With HSE, we obtain for Ca2MoF8 (C2/m) a calculated direct gap Eg^dir of 3.21 eV.
Calculations on monoclinic K₂TbTmO₄ (P2/m) with HSE (remark: 4f levels left out) yield a calculated direct gap Eg^dir of 5.55 eV.
Calculations on tetragonal Ba₂BiTcO₆ (I4/m) with r²SCAN yield a calculated direct gap Eg^dir of 0.19 eV and a calculated Eg (with SOC) of 0.15 eV.
With r²SCAN, we obtain for tetragonal Cs₂AlHF₄ (P4/mmm) a calculated direct gap Eg^dir of 5.62 eV.
With r²SCAN+rVV10, we obtain for monoclinic BaTiS₃ (P2₁/m) a calculated direct gap Eg^dir of 1.25 eV. As measured, BaTiS3 (hexagonal room-temperature phase, P63cm) has a band gap of 0.3 eV (300 K, scanning tunnelling spectroscopy).
Calculations on RaZr(PO4)2 (C2/m) with HSE yield a calculated direct gap Eg^dir of 6.23 eV, a calculated Eg (with SOC) of 6.15 eV and a calculated minimum vertical band gap in the presence of SOC of 6.21 eV.
Calculations on monoclinic Mn₃In₂F₈ (C2/m) with HSE yield a calculated direct gap Eg^dir of 3.91 eV.
With HSE, we obtain for cubic Fr₂WBr₆ (Fm-3m) a calculated direct gap Eg^dir of 1.36 eV.
Calculations on triclinic V₂O₃F₃ (P1) with HSE yield a calculated direct gap Eg^dir of 2.86 eV.
Calculations on trigonal KRhTeO₆ (P312) with HSE yield a calculated direct gap Eg^dir of 1.75 eV.
With HSE, we obtain for monoclinic NaPm(SO₄)₂ (P2₁/m) (remark: 4f levels left out) a calculated direct gap Eg^dir of 7.30 eV.
Calculations on monoclinic KCm(NH₂)₄ (C2/c) with HSE yield a calculated direct gap Eg^dir of 3.87 eV and a calculated Eg (with SOC) of 3.49 eV.
Calculations on YAcGeO5 (C2/c) with r²SCAN yield a calculated direct gap Eg^dir of 3.95 eV and a calculated Eg (with SOC) of 3.93 eV.
With HSE, we obtain for rhombohedral CsTl₂BiBr₆ (R3) a calculated direct gap Eg^dir of 3.90 eV, a calculated Eg (with SOC) of 2.76 eV and a calculated minimum vertical band gap in the presence of SOC of 2.80 eV.
Calculations on monoclinic CaGd₂Po₄ (P2/m) with r²SCAN+rVV10 yield a calculated direct gap Eg^dir of 0.76 eV and a calculated Eg (with SOC) of 0.11 eV.
Calculations on hexagonal BaSr₂In₆O₁₂ (P-6) with GW (G0W0 from r²SCAN) yield a calculated direct gap Eg^dir of 3.91 eV, a VBM quasiparticle weight Z of 0.77, a QP renormalization factor Z_CBM of 0.83, a calculated Eg (with SOC) of 3.80 eV and a calculated minimum vertical band gap in the presence of SOC of 3.90 eV.
With HSE, we obtain for Rb3CaV2F9 (P-3m1) a calculated direct gap Eg^dir of 3.86 eV.
Calculations on orthorhombic KNa₂AuO₂ (Pnnm) with HSE yield a calculated direct gap Eg^dir of 3.61 eV, a calculated Eg (with SOC) of 3.46 eV and a calculated minimum vertical band gap in the presence of SOC of 3.49 eV.
Calculations on monoclinic Li₂Pb₃PaS₆ (C2/m) with HSE yield a calculated direct gap Eg^dir of 2.14 eV.
Calculations on tetragonal CsAgH₂ (I-42d) with HSE yield a calculated direct gap Eg^dir of 3.54 eV and a calculated Eg (with SOC) of 3.53 eV.
With HSE, we obtain for tetragonal Cs₃PoF₈ (I-42m) a calculated direct gap Eg^dir of 2.41 eV.
Calculations on trigonal Li₃MoCl₆ (P-31c) with HSE yield a calculated direct gap Eg^dir of 4.06 eV.
With HSE, we obtain for Na3Ni3AsO8 (P-1) a calculated direct gap Eg^dir of 1.76 eV.
With HSE, we obtain for monoclinic K₂SiSe₃ (C2/m) a calculated direct gap Eg^dir of 2.90 eV and a calculated Eg (with SOC) of 2.76 eV.